## InAl2P2As (I-4m2)
GFN1-xTB (tight binding) results
modulus of rigidity (Hill average): 27.43 GPa
aggregate Young's modulus Y (VRH): 72.60 GPa
second-order elastic constant C11: 111.7 GPa
second-order elastic constant C12: 42.25 GPa
second-order elastic constant C13: 57.63 GPa
second-order elastic constant C33: 80.75 GPa

## Ca2FP (Pmmn), (001) biaxial strain, ε = +1%
MACE-MPA-0 (machine-learned potential) results
wavenumber of the lowest-lying optical phonon at the Brillouin zone centre (negative if imaginary): 88.84 1/cm

## TaZrCrRu (P4mm)
DFT (PBEsol) results
isotropic aggregate VP: 5.368 km/s
polycrystalline transverse sound velocity: 2.778 km/s
θD^el: 369.8 K

## ScSiTi (P4/nmm)
DFT (r2SCAN) results
average volume per atom: 18.1 Å³ per atom

## elemental manganese (R-3m), (0001) biaxial strain, ε = -2%
MS-B86bl results
density of states N(E) averaged over approximately EF ± 0.2 eV: 1.279 states/eV per atom
average Fermi velocity: 3.122 10⁵ m/s
total energy per atom referenced to zero strain: 17.65 meV/atom
mean biaxial stress (tension positive): -12.79 GPa

## Hf2IrPd (Fm-3m)
DFT (PBEsol) results
wavenumber of the lowest-lying optical phonon at the Brillouin zone centre (negative if imaginary): 68.45 1/cm

## Al2Cu2NiRhTa2 (P-4m2)
DFT (PBEsol) results
average volume per atom: 13.8 Å³ per atom

## zinc indium selenide (P-42m), (001) biaxial strain, ε = -1%
DFT (r2SCAN) results
remark: without LO-TO splitting
highest optical phonon frequency at Γ: 217 1/cm

## AlGa3SnAs2Se (Cm)
DFT (PBEsol) results
calculated VBM–CBM gap: 0.36 eV

## LiNbO3-type magnesium titanium trioxide, uniaxial [11-20] strain of +1%
rigid-ion Morse (force field) results
total energy per atom referenced to zero strain: 0.862 meV/atom
axial stress under uniaxial loading (tensile positive): 2.719 GPa

## delafossite copper aluminum dioxide (R-3m), (11-20) biaxial strain, ε = -2%
DFT (r2SCAN) results
total energy per atom referenced to zero strain: 13.71 meV/atom
mean biaxial stress (tension positive): -11.04 GPa

## Cd2ZnS3 (Cmc21)
DFT (r2SCAN) results
formation energy per atom: -0.87 eV per atom

## beta-zirconium monosilicide, (010) biaxial strain, ε = +1%
hybrid DFT (HSE06) results
wavenumber of the lowest-lying optical phonon at the Brillouin zone centre (negative if imaginary): 153.3 1/cm

## HfPtS3Se3Sn (P1)
vdW-DF results
average volume per atom: 26.3 Å³ per atom

## TiNbGe2Si2 (F222)
DFT (PBEsol) results
remark: without LO-TO splitting
highest optical phonon frequency at Γ: 378 1/cm

## AuCuF6 (R-3), [0001]–[11-20] shear strain: +4.5%
DFT (LDA) results
remark: doubtful: it relaxed to a cell whose proportions differ from the given one's by over 8%; without LO-TO splitting
highest optical phonon frequency at Γ: 554 1/cm

## Nb2AsP (Imm2)
DFT (PBEsol) results
formation energy per atom: -0.93 eV per atom

## wurtzite zinc monoselenide (P63mc), (11-20) biaxial strain, ε = +1%
DFT (LDA) results
average volume per atom: 22.5 Å³ per atom
experiment: unstrained ZnSe (P63mc): volume = 22.39 Å³/atom (diffraction)

## GeMgO4Pb (Pmc21)
DFT (PBEsol) results
wavenumber of the lowest-lying optical phonon at the Brillouin zone centre (negative if imaginary): 60.52 1/cm

## AgAuRb2Se2 (C2/m)
optB88-vdW results
remark: without LO-TO splitting
highest optical phonon frequency at Γ: 246 1/cm

## Cd4MgS5 (I-4)
DFT (PBEsol) results
calculated minimum vertical band gap: 1.441 eV

## Mo2IrSi3 (P4/mmm), +2% biaxial strain in the (110) plane
hybrid DFT (HSE06) results
remark: without LO-TO splitting
highest optical phonon frequency at Γ: 370 1/cm

## CaNiBN (P4/nmm)
PET-OMAD-S (machine-learned potential) results
average volume per atom: 11.4 Å³ per atom

## GeS6Se2Si3 (P1)
HSE06+D3(BJ) results
calculated VBM–CBM gap: 2.93 eV